Compound & Space group & System & Functional & Remark & Result & experimental value \\
\hline
ZnSnN2 & No. 156 & - & GGA-PBE & - & formation energy 0.17 eV/atom & - \\
InAlP2 & No. 115 & +2.4% uniaxial deformation along [001], cell otherwise fixed & GGA-PBEsol & without LO-TO splitting & top zone-centre optical mode 397 cm-1 & - \\
GeSiAs2Cl2 & No. 5 & +2.25% isotropic strain within the (001) plane & LDA & - & V/N 27.2 Å³ per atom & - \\
SnPtSe4 & No. 164 & +1.5% (0001) biaxial strain, out-of-plane dimension fixed & rVV10 & - & density of electronic states g(E) within roughly 0.2 eV on either side of the Fermi level 0.204 states/eV per atom; E_strained − E_unstrained 5.257 meV atom⁻¹; mean in-plane stress σ∥ (positive = tensile) 2.262 GPa & - \\
CaGa2Se4 & I-4 & - & PW91 & - & CBM effective mass 0.25 m_0 & - \\
Ti2SiGe & No. 12 & +2.4% isotropic strain within the (001) plane & GGA-PBE & doubtful & E_strained − E_unstrained 8.313 meV atom⁻¹ & - \\
Sr2FeVO6 & No. 123 & at p = 16 GPa & GGA-PBEsol & - & magnetization M 0.26 μ_B/atom & - \\
BC8 Ge & - & - & SevenNet-0 (machine-learned potential) & without LO-TO splitting & top zone-centre optical mode 183 cm-1 & Ge (diamond, Fd-3m): highest zone-centre phonon = 300.7 cm⁻¹ (single crystal, 298 K, Raman scattering) \\
SnSi2 & No. 74 & - & GGA-PBEsol & - & Hill shear modulus 37.49 GPa; VRH Young's modulus 95.48 GPa & - \\
Al2NP & P3m1 & - & r2SCAN+D3(BJ) & - & V/N 13.6 Å³ per atom & - \\
AgAu3Cu2Sn2 & No. 6 & +1.5% isotropic strain within the (001) plane & GGA-PBE & - & V/N 18.8 Å³ per atom & - \\
B2NP & No. 187 & at p = 4.5 GPa & vdW-DF & - & harmonic mean of the directional hole effective masses 0.143 m_0 & - \\
ScGaBiAlO6 & No. 146 & - & SevenNet-l3i5 (machine-learned potential) & without LO-TO splitting & top zone-centre optical mode 662 cm-1 & - \\
AlGaO3 & No. 161 & +0.5% uniaxial strain parallel to [0001] & MACE-MPA-0+D3(BJ) (machine-learned potential) & - & V/N 9.2 Å³ per atom & - \\
SrFeCO2 & No. 123 & - & RPBE & - & formation energy -0.69 eV/atom & - \\
Ba2ZrSnO6 & No. 123 & +1.2% isotropic strain within the (001) plane & GGA-PBEsol & - & total (electronic + ionic) dielectric constant 38.8 & - \\
Ga3P2As & No. 156 & - & HSE & - & calculated Eg 1.88 eV & - \\
ScGa2Al2N5 & No. 2 & - & WC & doubtful: it includes the strain energy of another functional's geometry & ΔE vs. C2/m order -1.385 meV atom⁻¹ & - \\
CuPt-ordered InGaAs2 & No. 160 & - & PBE0 & doubtful: the run may have ended in a false, metastable or unconverged electronic or spin state & calculated minimum direct energy gap 1.113 eV & Ga0.5In0.5As (alloy, F-43m): band gap = 0.72 eV (polycrystal, 300 K, direct, n = 5e16 to 2.5e18 cm-3, photoconductivity) \\
SnMoS3Se & No. 156 & - & vdW-DF & - & formation energy -0.53 eV/atom & - \\
ReMoO6 & No. 123 & +2% isotropic strain within the (001) plane & GGA-PBEsol & - & density of electronic states g(E) within roughly 0.2 eV on either side of the Fermi level 0.158 states/eV per atom & - \\
Pb4Sn3Se7 & No. 166 & ordered R-3m structure with 29% unlike-atom pairs & MACE-MPA-0 (machine-learned potential) & - & V/N 29.1 Å³ per atom & - \\
BaGaGeH & No. 156 & - & r²SCAN & - & V/N 21.5 Å³ per atom & - \\
rocksalt PbTe & No. 225 & - & rev-vdW-DF2 & without LO-TO splitting & top zone-centre optical mode 39 cm-1 & highest zone-centre phonon = 31.69 cm⁻¹ (300 K, zone-centre TO phonon) \\
ZnGeO2 & No. 129 & - & LDA & doubtful: it includes the strain energy of another functional's geometry & formation energy -1.26 eV/atom & - \\
FeO & No. 119 & at p = 3 GPa & LDA & doubtful & density of electronic states g(E) within roughly 0.4 eV on either side of the Fermi level 1.056 states/eV per atom; max. atomic spin moment ms 2.065 μ_B & FeO (Fm-3m): ordered moment = 4.03 μB (for Fe, for the composition Fe₀.₉₉O, at 8 K, by neutron diffraction, on a powder) \\
Ni3Cu5 & Cm & +0.75% biaxial strain in the (001) plane & MACE-MPA-0 (machine-learned potential) & - & V/N 11.6 Å³ per atom & - \\
CuCd4P3 & No. 187 & at p = 1 GPa & GGA-PBEsol & - & lattice constant a 4.579 angstrom; unit-cell parameter c 8.547 angstrom; density ρ 6.484 g cm⁻³; avg. NN distance rNN 2.590 angstrom & - \\
VNbMo2O10 & No. 99 & - & GGA-PBE & doubtful & density of electronic states g(E) within roughly 0.4 eV on either side of the Fermi level 0.242 states/eV per atom; near-EF spin polarization -10.90 % & - \\
Mg5SnO6 & No. 12 & - & GGA-PBE & - & mean bond length between the Sn site and its 6 nearest neighbours 2.418 angstrom & - \\
LiMn4O8 & No. 166 & +1% uniaxial strain parallel to [0001] & GGA-PBEsol & - & V/N 10.7 Å³ per atom & unstrained LiMn4O8 (P213): volume = 10.42 Å³/atom (293 K, diffraction) \\
Hf3SnS8 & No. 10 & - & PBE+D3(BJ) & - & calculated Eg 0.44 eV & - \\